[r2SCAN+D3(BJ)] Zr4S3OH4Br4 [R3m]: V/N = 17.6 Å³/atom
[HSE06] monoclinic In₂GaP₂Sb [Cm]: V/N = 26.5 Å³/atom
[PBEsol] hexagonal Ta₄CN₃ [P-6m2]: V/N = 10.8 Å³/atom
[revTPSS] rhombohedral K₄ZnP₂ [R-3m]: V/N = 34.1 Å³/atom [experiment: volume = 34.53 Å³/atom (diffraction)]
[PBEsol] Ag3PO3 [R3c]: V/N = 13.3 Å³/atom
[PBEsol] rhombohedral Sn₂AsTe [R-3m]: V/N = 26.8 Å³/atom
[LDA] rock-salt mercury telluride: V/N = 26.3 Å³/atom [experiment: HgTe (F-43m): volume = 33.50 Å³/atom (diffraction)]
[r2SCAN] CrSbS3 [Pnma]: V/N = 20.9 Å³/atom